Computed values

## BeAl₂SiN₄ (space group I4̄2m, tetragonal)
hybrid DFT (HSE06) results
computed bandgap: 4.7 eV

## Li₂ZnF₄ (space group P4₁22, tetragonal)
PBE0 results
computed bandgap: 8.4 eV

## chalcopyrite lithium indium ditelluride (space group I4̄2d, tetragonal)
hybrid DFT (HSE06) results
computed bandgap: 2.3 eV
lab value: band gap 1.46 eV (chalcopyrite)

## vacancy-ordered double perovskite Rb2PdBr6 (space group Fm-3m)
hybrid DFT (HSE06) results
computed bandgap: 1.3 eV

## HgP₂ (space group P4₃2₁2, tetragonal)
hybrid DFT (HSE06) results
computed bandgap: 1.8 eV

## Cd₂SbBr (space group I4̄2d, tetragonal)
hybrid DFT (HSE06) results
computed bandgap: 1.2 eV

## potassium metatitanate (space group Cmcm, orthorhombic)
hybrid DFT (HSE06) results
computed bandgap: 5.2 eV

## perovskite ThTaN₃
hybrid DFT (HSE06) results
computed bandgap: 0.9 eV

## As2S3 (space group P-1)
HSE06+D3 results
computed bandgap: 2.5 eV
lab value: As2S3 (amorphous): optical gap 2.35 eV

## chromium(III) tantalate (space group I4₁md, tetragonal)
r2SCAN+U results
computed bandgap: 2.6 eV
lab value: CrTaO4 (alloy, P42/mnm): band gap 2.82 eV (UV-vis diffuse reflectance)

## zirconium tritelluride (space group P2₁/m, monoclinic)
rev-vdW-DF2 results
computed bandgap: 0.0 eV
lab value: band gap 0 eV (monoclinic, a metal, no gap)

## Ruddlesden-Popper dicalcium manganate (space group I4₁/acd, tetragonal)
DFT (r2SCAN) results
computed bandgap: 1.5 eV